DFT results

Q: What does r²SCAN+rVV10 give for PbSnS3 (C2/m)?
A: The gravimetric O$_2$ uptake in the first step is 22.7 %.

Task: estimate the DFT-r2SCAN result for Be$_5$NiCo$_2$ (P4/mmm).
Answer: theoretical density 5.48 g/cm3, energy relative to competing phases 46 meV atom⁻¹, E$_{coh}$ 4.38 eV/atom and total DOS at the Fermi energy 0.38 per eV per atom

Q: What does r²SCAN+U give for PbV$_3$O$_{10}$P (P2$_1$/c)?
A: The theoretical energy band gap is 1.59 eV.

Task: estimate the HSEsol result for Hg2GeSe4 (I-42m).
Answer: magnetic moment 0.00 μ_B/atom

Q: What does r²SCANh give for AlZnNaN$_2$ (P2$_1$/m)?
A: The magnetic moment is 0.00 μ_B/atom.

Task: estimate the DFT-r2SCAN result for Ti$_2$Gd$_2$O$_7$ (Fd$\bar{3}$m).
Answer: theoretical energy band gap 3.18 eV
In experiments on Ti2Gd2O7 (Fd-3m), the band gap is 3.5 eV (cubic pyrochlore).

Task: estimate the DFT-r2SCAN result for V$_3$Ge$_2$Si$_4$ (I4/mmm).
Answer: bulk modulus 170 GPa

Task: estimate the r²SCAN+rVV10 result for TaCoTe$_2$ (P2$_1$/c).
Answer: mean atomic volume 22.8 Å^3/atom
In experiments on it, the volume is 22.21 Å³/atom (298 K, diffraction).

Task: estimate the DFT-r2SCAN result for LaIrGa (P-62m) (no spin).
Answer: bulk modulus 68 GPa

Task: estimate the r²SCAN+rVV10 result for TlCu2InSe4 (I-4).
Answer: mean atomic volume 24.7 Å^3/atom

Task: estimate the DFT-r2SCAN result for ReNbO$_4$Cl$_4$ (Cm).
Answer: magnetic moment 0.00 μ_B/atom

Task: estimate the DFT-r2SCAN result for Ni3CuAlSi3 (Pmm2).
Answer: modulus of elasticity in shear 74 GPa and Young's modulus of elasticity 192 GPa

Task: estimate the DFT-HSE06 result for GaCsF$_3$ (Fm$\bar{3}$m).
Answer: theoretical energy band gap 5.48 eV

Task: estimate the r²SCAN+U result for V$_4$Zr$_5$MgF$_{30}$ (P$\bar{1}$).
Answer: theoretical energy band gap 2.48 eV

Q: What does an optimally tuned hybrid (PBE-based) give for MgKPO$_4$ (P2$_1$/c)?
A: The theoretical band gap indirectness (E$_{dir}$ − E$_g$) from the optimally tuned hybrid is 0.05 eV, the optimally tuned short-range exact-exchange fraction is 38.7 % and the spread Ω of the Wannier function used in the optimal tuning is 1.64 Å².

Task: estimate the DFT-r2SCAN result for HfK$_2$S$_3$ (P6$_3$/mcm).
Answer: theoretical energy band gap 2.83 eV